DFT results

2H-WS2 (P63/mmc) (-1.5% biaxial strain in the (0001) plane) was studied in r²SCAN+rVV10, where its mean atomic volume equals 17.7 Å³ per atom. As measured, unstrained WS2 (P63/mmc) has a volume of 17.68 Å³/atom (diffraction).
orthorhombic MgPb₂S₂Se (Imm2) (under biaxial strain of -4.5% in the (001) plane) was studied in GGA-PBEsol, where its distance from Mg to its farthest first-shell neighbor equals 2.807 Å and its εzz (z normal to the (001) plane) equals 3.527 %.
Within GGA-PBEsol, orthorhombic Si₂N₂O (Cmc2₁) is found to have a hole effective mass (harmonic mean over directions) of 2.344 mₑ.
tetragonal Sr₄Bi₂O (I4/mmm) was studied in GGA-PBE, where its calculated smallest direct gap equals 1.016 eV.
Within LDA (VWN), rhombohedral Mo₂N (R3̄m) is found to have an electronic density of states near the Fermi level (within about 0.2 eV) of 0.572 states/eV per atom and an average electron speed at the Fermi level of 4.073 10⁵ m/s.
4H-SiC (initial space group P63mc) was studied in PET-OMAD-S (machine-learned potential), where its mean atomic volume equals 10.4 Å³ per atom. Experimentally, SiC (R3m) has a volume of 10.33 Å³/atom (diffraction).
trigonal Ti₂MoN₃ (P3̄m1) (P = 5 GPa) was studied in SCAN, where its mean atomic volume equals 9.5 Å³ per atom.
Within HSEsol, orthorhombic ordered Ge₀.₅Si₀.₅O₂ (Cmmm) is found to have a calculated VBM–CBM gap of 4.62 eV.
antifluorite Mg2Sn (Fm-3m) was studied in r²SCAN, where its calculated VBM–CBM gap equals 0.22 eV. Measurements on it find a band gap of 0.35 eV (an indirect gap, extrapolated to 0 K).
Within GGA-PBEsol, monoclinic TiTaNb₅N₇ (Cm) is found to have an electronic density of states near the Fermi level (within about 0.4 eV) of 0.414 states/eV per atom.
GeSb2Se4 (R-3m) (+1.5% biaxial strain in the (0001) plane, other dimensions held) was studied in GGA-PBEsol, where its mean distance to the closest neighbouring atom equals 2.770 Å, its shortest bond length from Sb to its first coordination sphere equals 2.815 Å and its distance from Sb to its farthest first-shell neighbor equals 2.815 Å.
Within GGA-PBE, trigonal ErHfNi₄ (P3̄m1) is found to have a formation enthalpy of -0.46 eV atom⁻¹.